Simulation summary

Compound & Space group & System & Functional & Result & experiment \\
\hline
HfTiO4 & I41/amd & - & DFT-PBEsol & unit-cell parameter a 6.737 Å; lattice parameter c 6.330 Å; volumetric mass density 6.714 g cm⁻³; mean distance to the closest neighbouring atom 1.845 Å & HfTiO4 (Pbcn): density 7.21 g/cm³ \\
bismuth oxyselenide (Bi$_{2}$O$_{2}$Se) & No. 139 & pressurized to 4.5 GPa & DFT-PBE & unit-cell parameter a 3.873 Å; lattice parameter c 12.10 Å; volumetric mass density 9.681 g cm⁻³; mean distance to the closest neighbouring atom 2.505 Å; shortest Se nearest-neighbour distance 3.249 Å; maximum distance from Se to its first-shell neighbors 3.873 Å & Bi2O2Se (tetragonal layered, I4/mmm) at ambient pressure: a = 3.88, c = 12.16 Å \\